ZrTiSe2H2Br2 (R3m) (-0.75% biaxial strain in the (0001) plane) was studied in rev-vdW-DF2, where its theoretical energy band gap equals 1.15 eV. Within HSE06 hybrid DFT, TiSnSe4 (P-42c, No. 112) (remark: doubtful) is found to have a theoretical energy band gap of 0.42 eV. Hf4PtPd (P4/mmm) was studied in HSE06 hybrid DFT, where its theoretical energy band gap equals 0.00 eV. MoW2NbS8 (Pmm2, No. 25) ([001]–[100] shear strain: +1.2%) was studied in r2SCAN meta-GGA, where its theoretical energy band gap equals 0.00 eV. Within HSE06 hybrid DFT, RuCuAl3 (I4mm) (+6.75% shear strain between [110] and [001]) is found to have a theoretical energy band gap of 0.00 eV. ZnAl2Te4 (P-42m) was studied in SCAN0, where its theoretical energy band gap equals 3.18 eV. Within DSH, Mg2As2O7 (magnesium pyroarsenate) (P-1, No. 2) (with the lattice vectors of Mg2V2O7) is found to have a theoretical energy band gap of 6.94 eV. Pd4Mn (P-1, No. 2) (uniaxial strain ε = -0.5% along [010]) was studied in r2SCAN meta-GGA, where its theoretical energy band gap equals 0.00 eV. HfSe2 (Pca21) was studied in DFT-LDA, where its theoretical energy band gap equals 0.75 eV. Experiment gives HfSe2 (CdI2-type layered hexagonal, P-3m1) a band gap of 1.22 eV (single crystal, 300 K, optical absorption). Within GW (G0W0 from r2SCAN), MgZnSSe (Pm) is found to have a theoretical energy band gap of 3.63 eV. Within HSEsol, CuLaMgAsP (Cm, No. 8) is found to have a theoretical energy band gap of 0.93 eV. Within SCAN+rVV10, GaInNAs (Pmm2, No. 25) is found to have a theoretical energy band gap of 0.00 eV. In2Ru8NbSc5 (P2/m, No. 10) was studied in HSE06 hybrid DFT, where its theoretical energy band gap equals 0.00 eV. Within PBE0, Cs3AlF6 (tricesium hexafluoroaluminate) (Fm-3m, No. 225) is found to have a theoretical energy band gap of 9.19 eV. FeMo4Nb5 (P4/mmm, No. 123) was studied in PBEsol+DMFT, where its theoretical energy band gap equals 0.00 eV. SnSiGe2 (Amm2) was studied in HSE06 hybrid DFT, where its theoretical energy band gap equals 0.54 eV.